Calculated properties

Compound & Space group & Case & Functional & Result & measured \\
\hline
BiAuAsBr & R3m, rhombohedral & atomically thin sheet, 1L nanosheet & PBE+D3(BJ) & average distance from each atom to its closest neighbor 2.803 angstrom; vertical height h between the lowest and highest atoms 4.011 angstrom; lattice parameter along the a axis 4.328 angstrom & - \\
ScZnInO₄ (scandium zinc indium oxide) & R3m, rhombohedral & - & SevenNet-0 (machine-learned potential) & wavenumber of the lowest-lying optical phonon at the Brillouin zone centre (negative if imaginary) 77.57 cm-1 & - \\
intermetallic CuZn & R3̄m, rhombohedral & (112̄0) surface plane, 6.6 Å thin film & MACE-MPA-0 (machine-learned potential) & surface energy γ 1.13 J/m^2 & - \\
skippenite (Bi₂Se₂Te) & R3̄m, rhombohedral & atomically thin sheet, 1L nanosheet & HSE06@PBE & computed smallest direct gap 1.835 eV & bulk Bi2Se2Te (alloy, R-3m): band gap 0.25 eV (ARPES at 10-80 K) \\